DFT results

Sb2SeTe2 (Cm), (010)-oriented surface, film thickness 8.4 Å by HSEsol → calculated direct band gap 1.551 eV [measured: bulk Sb2SeTe2 (alloy, R-3m): band gap 0.38 eV (4.2 K, infrared transmission)]
baddeleyite (zirconia) by LDA → calculated direct band gap 3.577 eV [measured: smallest direct gap 5.3 eV (monoclinic, electron energy loss spectroscopy)]
alpha-cristobalite germanium dioxide (P41212), (001)-oriented surface, film thickness 11.0 Å by HSE06@PBE → calculated direct band gap 3.658 eV [measured: bulk GeO2 (rutile, P42/mnm): optical gap 5.35 eV (direct-allowed transition)]
magnesium sulfide, (001)-cut slab, ~10 Å thick by PBEsol → calculated direct band gap 3.276 eV
InGaSSe (R3m), sheet, 2 layers by PBE0@PBE → calculated direct band gap 2.679 eV
Ag2InAlSe4 (I-4), (100)-oriented surface, film thickness 15.0 Å by PBE+D3(BJ) → calculated direct band gap 0.534 eV
InGaSe2 (P3m1) by LDA (remark: doubtful: the gap is so narrow that the bands may be crossed or inverted) → calculated direct band gap 0.118 eV
Ba3Sc2O6 (I4/mmm), (101)-oriented surface, film thickness 4.0 Å by PBEsol → calculated direct band gap 3.035 eV
PbBr2 (P63mc), sheet, 4 layers by r2SCAN → calculated direct band gap 2.985 eV [measured: bulk PbBr2 (Pnma): band gap 4.1 eV (8 K, two-photon excitation spectroscopy)]
CsBaI3 (Pnma), (001)-oriented surface, film thickness 10.1 Å by r2SCAN → calculated direct band gap 4.186 eV
cubic thallium iodide, (110)-oriented surface, film thickness 14.9 Å by HSE06@PBE → calculated direct band gap 2.554 eV [measured: bulk TlI (Cmcm): band gap 2.79 eV]
monoclinic indium germanate, (110)-oriented surface, film thickness 15.7 Å by PBEsol → calculated direct band gap 1.843 eV [measured: bulk In2Ge2O7 (C2/m): band gap 4.43 eV]
2H epsilon-gallium selenide, nanosheet, 4-layer slab by PBE+D3(BJ) → calculated direct band gap 1.120 eV [measured: bulk GaSe (2H epsilon layered hexagonal, P-6m2): smallest direct gap 2.02 eV (300 K, optical absorption)]
hexagonal-diamond germanium (P63/mmc), (11-20)-oriented surface, hydrogen-terminated film, 6.0 Å thick by SCAN → calculated direct band gap 2.532 eV
diamond cubic silicon, (111)-oriented surface, hydrogen-terminated film, 15.7 Å thick by SCAN → calculated direct band gap 2.039 eV [measured: bulk Si (diamond, Fd-3m): smallest direct gap 3.4 eV (approximate)]
WSTe (R3m) by PBE+D3(BJ) → calculated direct band gap 1.419 eV
Ga3PAsSb (Imm2), (010)-oriented surface, film thickness 8.1 Å by HSE06 → calculated direct band gap 1.374 eV
PbSb2Te4 (R-3m) by HSE06 → calculated direct band gap 0.427 eV
CsI (Fm-3m), (110) surface, 8.3 Å film by HSE06@PBE → calculated direct band gap 4.102 eV [measured: bulk CsI (B2 (CsCl-type), Pm-3m): band gap 6.3 eV]
CuPt-ordered InGaSb2 (R3m), (11-20) surface, 4.5 Å film by LDA → calculated direct band gap 1.289 eV [measured: bulk Ga0.5In0.5Sb (alloy, F-43m): band gap 0.43 eV]
zinc telluride (F-43m), (110)-oriented surface, film thickness 6.6 Å by HSE06@PBE → calculated direct band gap 2.544 eV [measured: bulk ZnTe (cubic, F-43m): band gap 2.28 eV (300 K, direct)]
Al2GeSiO7 (Cm), (010)-oriented surface, film thickness 3.9 Å by PBE0@PBE (remark: doubtful: the cell's symmetry or starting geometry may have kept it from a lower structure) → calculated direct band gap 3.766 eV
LaSH (P4/nmm), (100)-oriented surface, film thickness 16.3 Å by r2SCAN → calculated direct band gap 0.863 eV
InGaNAs (P3m1), (11-20)-oriented surface, film thickness 5.6 Å by r2SCAN → calculated direct band gap 1.003 eV